First-principles data

HfTi<sub>4</sub>Mo<sub>3</sub>Si<sub>8</sub> (Pmm2, #25); DFT (PBEsol); cell length a: 3.092 Å; b: 8.052 Å; c-axis lattice parameter: 9.484 Å
SrAuAs (P-6m2), Cu substituting for Au (site 2 of 2), 1 in 12; r2SCAN meta-GGA; cell length a: 4.462 Å; c-axis lattice parameter: 12.86 Å; ⟨d⟩ from the doped site to its 3 NNs: 2.452 Å; volume change per atom: -0.768 %
TiAuZn2 (F-43m); r2SCAN meta-GGA; cell length a: 6.261 Å; crystallographic density D<sub>x</sub>: 10.16 g/cc; avg. NN distance r<sub>NN</sub>: 2.711 Å; shortest interatomic distance d<sub>min</sub>: 2.711 Å
1T-TiSe<sub>2</sub> (P-3m1, #164); r2SCAN+D3(BJ); cell length a: 3.534 Å; c-axis lattice parameter: 6.047 Å; vs measured: a = 3.53, c = 6 Å (CdI2 type)
MoIr<sub>3</sub> (P6<sub>3</sub>/mmc, #194), Co dopant on a Mo site (Co<sub>Mo</sub>), 16.7% Co substitution; DFT (PBEsol); cell length a: 5.461 Å; c-axis lattice parameter: 4.361 Å; ⟨d⟩ from the doped site to its 12 NNs: 2.709 Å; volume change per atom: -0.914 %
InCrS<sub>3</sub>, nanosheet; r2SCAN meta-GGA; cell length a: 3.743 Å; b: 6.169 Å; distance between the outermost atomic planes: 6.615 Å
wurtzite-stannite Cu<sub>2</sub>CdGeS<sub>4</sub> (Pmn2<sub>1</sub>, #31); r2SCAN meta-GGA; cell length a: 7.700 Å; b: 6.536 Å; c-axis lattice parameter: 6.292 Å; vs measured: a = 7.702, b = 6.549, c = 6.293 Å (orthorhombic wurtzite-like, diffraction, on the paper's own axes)
cubic Laves phase TaCr<sub>2</sub>, Sn dopant on a Ta site (Sn<sub>Ta</sub>), site fraction 1/8; r2SCAN meta-GGA; cell length a: 6.886 Å; ⟨d⟩ from the doped site to its 16 NNs: 2.885 Å; volume change per atom: 0.168 %
TiMn<sub>2</sub>Ga<sub>5</sub> (I4/mmm, #139); DFT (PBEsol); cell length a: 3.813 Å; c-axis lattice parameter: 15.29 Å; crystallographic density D<sub>x</sub>: 7.564 g/cc; avg. NN distance r<sub>NN</sub>: 2.562 Å; shortest interatomic distance d<sub>min</sub>: 2.518 Å
Fe3Sn (Fm-3m); DFT (PBEsol); cell length a: 5.928 Å
LaRhNiAl2 (Cmme); r2SCAN meta-GGA; cell length a: 6.068 Å; b: 6.071 Å; c-axis lattice parameter: 9.859 Å
Mg3ZrCu8 (P3m1), Co substituting for Cu (site 1 of 4), 1 in 24; r2SCAN meta-GGA; cell length a: 4.947 Å; c-axis lattice parameter: 8.031 Å; ⟨d⟩ from the doped site to its 6 NNs: 2.476 Å; volume change per atom: 0.104 %
InBi (F-43m); r2SCAN meta-GGA; cell length a: 6.758 Å; crystallographic density D<sub>x</sub>: 6.968 g/cc; avg. NN distance r<sub>NN</sub>: 2.926 Å; average distance from Bi to its 4 nearest neighbors: 2.926 Å
SrCaNF (R3m, #160); HSE06 hybrid DFT; cell length a: 3.645 Å; c-axis lattice parameter: 17.94 Å; crystallographic density D<sub>x</sub>: 3.877 g/cc; avg. NN distance r<sub>NN</sub>: 2.513 Å; shortest interatomic distance d<sub>min</sub>: 2.424 Å
CrAuF6 (R-3), Mn substituting for Cr, 1 in 4; r2SCAN meta-GGA; cell length a: 5.002 Å; c-axis lattice parameter: 14.00 Å; ⟨d⟩ from the doped site to its 6 NNs: 1.819 Å; volume change per atom: 1.059 %
monoclinic LaTaO<sub>4</sub>, S dopant on an O site (S<sub>O</sub>) (site 4 of 4), site fraction 1/16; HSE06 hybrid DFT; cell length a: 7.912 Å; b: 5.693 Å; c-axis lattice parameter: 7.786 Å; ⟨d⟩ from the doped site to its 2 NNs: 2.419 Å; volume change per atom: 4.883 %